{"formula": "cubic Co1 Pt3", "sg": "Pm3̄m, cubic", "case": "(110) biaxial strain, ε = +1%", "xc": "r2SCAN", "remark": "doubtful: the run may have ended in a false, metastable or unconverged electronic or spin state", "net spin moment [μB per atom]": 0.84, "measured": "unstrained Co0.25Pt0.75 (Pm-3m): saturation moment per atom 0.7 μB"}
{"formula": "trigonal Cd5 S3 Se3 Zn1", "sg": "P3m1, trigonal", "case": "(101̄0) biaxial strain, ε = -2.25%", "xc": "HSE06@PBE", "calculated E_g [eV]": 1.51}
{"formula": "V6PtAl", "sg": "Pm-3", "xc": "MACE-MPA-0 (machine-learned potential)", "longitudinal acoustic velocity (polycrystalline average) [km s⁻¹]": 5.646, "transverse sound velocity v_t of the polycrystalline aggregate [km s⁻¹]": 2.939, "θ_D^el [K]": 407.4}
{"formula": "rhombohedral Sc1 Si1 Te3", "sg": "R3̄, rhombohedral", "xc": "rev-vdW-DF2", "E_f [eV/atom]": -0.68}
{"formula": "Ca2HfTiO6", "sg": "I4/m", "case": "+1.6% uniaxial strain along [100]", "xc": "HSE06", "lattice parameter c [Å]": 7.930, "D_calc [g/cm3]": 5.536, "mean nearest-neighbor separation [Å]": 2.058, "minimum first-shell distance around Ti [Å]": 1.931, "largest Ti–ligand distance in the first coordination shell [Å]": 1.968, "average lateral strain [%]": -0.390}
{"formula": "monoclinic Ge1 La3 S2", "sg": "C2/c, monoclinic", "xc": "HSE06", "remark": "doubtful: it includes the strain energy of another functional's geometry", "E_f [eV/atom]": -1.95}
{"formula": "triclinic Mg3 O12 Si2 Sn2 Zn1", "sg": "P1, triclinic", "xc": "PBEsol", "conduction-band effective mass [m_e]": 0.36}
{"formula": "tetragonal C5 Ta1 Ti4", "sg": "I4/m, tetragonal", "case": "in the Zr₄TaC₅ lattice", "xc": "r2SCAN", "single-crystal elastic constant C33 [GPa]": 197.6, "single-crystal elastic constant C44 [GPa]": 161.0, "Poisson's ratio (Voigt–Reuss–Hill average)": 0.121, "longitudinal acoustic velocity (polycrystalline average) [km s⁻¹]": 6.728, "transverse sound velocity v_t of the polycrystalline aggregate [km s⁻¹]": 4.419, "θ_D^el [K]": 619.2}
{"formula": "monoclinic Cd2 Hg2 S3 Se1", "sg": "Pm, monoclinic", "case": "(010) biaxial strain, ε = -1.5%", "xc": "PET-MAD-S 1.6 (machine-learned potential)", "strain energy [meV per atom]": 2.723, "⟨σ_∥⟩ (tension positive) [GPa]": -1.100}
{"formula": "monoclinic Al5 Co1 Ni1 Ti4", "sg": "Pm, monoclinic", "case": "(010) biaxial strain, ε = -1%", "xc": "HISS", "mean density of states in a window of roughly ±0.4 eV centred on E_F [states/eV per atom]": 0.329, "strain energy [meV per atom]": 2.716, "⟨σ_∥⟩ (tension positive) [GPa]": -2.980}
{"formula": "tetragonal Co1 In1 Mg1 Zr1", "sg": "P4₂22, tetragonal", "xc": "optB86b-vdW", "remark": "doubtful: it includes the strain energy of another functional's geometry", "E − E(F4̄3m ordering) [meV per atom]": 139.8}
{"formula": "rhombohedral Cr1 Fr1 S2", "sg": "R3̄m, rhombohedral", "case": "magnetic configuration: parallel", "xc": "HSE06", "highest spin magnetic moment among all atomic sites [Bohr magnetons]": 2.913}
{"formula": "perovskite-type Mn₄C", "case": "uniaxial strain ε = +3.6% along [001]", "xc": "PBEsol+DMFT", "largest long-lived d-shell local moment in the paramagnetic state [Bohr magnetons]": 2.922, "maximum instantaneous local moment of a d shell [Bohr magnetons]": 3.331}
{"formula": "hexagonal gadolinia", "xc": "HSE06", "net spin moment [μB per atom]": 2.80}
{"formula": "orthorhombic Cd1 Pb2 Sn1 Te4", "sg": "Cccm, orthorhombic", "case": "uniaxial strain ε = -0.8% along [100]", "xc": "r2SCAN", "calculated E_g [eV]": 0.00}
{"formula": "LaLuO3", "sg": "P3m1", "xc": "HSE06@PBE", "calculated lowest direct bandgap [eV]": 6.095, "measured": "LaLuO3 (Pnma): optical gap 5.6 eV (at an unstated temperature, on a single crystal)"}
{"formula": "orthorhombic Nb1 Ru3 Ta1", "sg": "Cmmm, orthorhombic", "xc": "BEEF-vdW", "mean density of states in a window of roughly ±0.4 eV centred on E_F [states/eV per atom]": 0.725}
{"formula": "orthorhombic As1 B8 P6 Sb1", "sg": "Amm2, orthorhombic", "case": "uniaxial strain ε = -2.4% along [001]", "xc": "GFN1-xTB (tight binding)", "volume per atom [Å3/atom]": 12.5}
{"formula": "ZnHF", "sg": "Pmn21", "xc": "CHGNet 0.3.0 (machine-learned potential)", "volume per atom [Å3/atom]": 10.5}
{"formula": "triclinic manganese(II) hexafluorotitanate", "sg": "P1̄, triclinic", "case": "(010) biaxial strain, ε = -3%", "xc": "PBEsol", "remark": "doubtful", "hole effective mass (harmonic mean over directions) [m_e]": 1.697, "strain energy [meV per atom]": 3.745, "⟨σ_∥⟩ (tension positive) [GPa]": -1.510}
{"formula": "tetragonal Ag2 Pt5 Zr1", "sg": "I4/mmm, tetragonal", "case": "in the ZrPt₅Cu₂ lattice", "xc": "SevenNet-l3i5 (machine-learned potential)", "Hill-averaged shear modulus G_H [GPa]": 85.34, "Hill-averaged Young's modulus [GPa]": 233.1, "single-crystal elastic constant C11 [GPa]": 398.1, "single-crystal elastic constant C12 [GPa]": 247.9, "single-crystal elastic constant C13 [GPa]": 255.5, "single-crystal elastic constant C33 [GPa]": 313.5}
{"formula": "monoclinic Sb1 Se3 Te1", "sg": "P2₁/m, monoclinic", "xc": "r2SCAN", "minimum first-shell distance around Se [Å]": 2.439, "largest Se–ligand distance in the first coordination shell [Å]": 3.082}
{"formula": "trigonal Ge1 In2 Mg1 O5", "sg": "P3m1, trigonal", "xc": "r2SCAN+rVV10", "cell parameter a [Å]": 3.266, "lattice parameter c [Å]": 12.19, "D_calc [g/cm3]": 5.997, "mean nearest-neighbor separation [Å]": 2.167}
{"formula": "cubic Co2 In1 U1", "sg": "Fm3̄m, cubic", "xc": "LDA", "calculated E_g [eV]": 0.00}
{"formula": "rhombohedral Ba1 Ga1 Mn1 Pd1", "sg": "R3m, rhombohedral", "xc": "SevenNet-0 (machine-learned potential)", "B_0 [GPa]": 48}
{"formula": "tetragonal Fe3 Mn1 Pt1", "sg": "I4mm, tetragonal", "xc": "PBEsol", "cell parameter a [Å]": 2.859, "lattice parameter c [Å]": 14.93, "D_calc [g/cm3]": 11.36, "mean nearest-neighbor separation [Å]": 2.478}
{"formula": "monoclinic dimolybdenum trisulfide", "sg": "P2₁/m, monoclinic", "xc": "r2SCAN", "minimum first-shell distance around Mo [Å]": 2.321, "largest Mo–ligand distance in the first coordination shell [Å]": 2.831}
{"formula": "RbNaAg2Te2", "sg": "P-3m1", "xc": "r2SCAN", "hole effective mass (harmonic mean over directions) [m_e]": 0.196}
{"formula": "trigonal In2 Mg2 Se3 Te2", "sg": "P3̄m1, trigonal", "case": "in the Mg₂In₂S₃Te₂ lattice", "xc": "rev-vdW-DF2", "conduction-band effective mass [m_e]": 0.24}
{"formula": "Pt2VS6", "sg": "C2/m", "case": "on the lattice of Pt2TaS6", "xc": "rVV10", "mean density of states in a window of roughly ±0.2 eV centred on E_F [states/eV per atom]": 0.476, "spin polarisation of the electronic states near the Fermi level [%]": 91.91, "highest spin magnetic moment among all atomic sites [Bohr magnetons]": 1.070}
{"formula": "tetragonal Au2 C1 Co1 Mg1", "sg": "P4/mmm, tetragonal", "xc": "MS2", "volume per atom [Å3/atom]": 14.3}
{"formula": "trigonal Al1 Ga7 Se5 Te3", "sg": "P3m1, trigonal", "case": "(0001) biaxial strain, ε = +0.75%", "xc": "rev-vdW-DF2", "volume per atom [Å3/atom]": 27.4}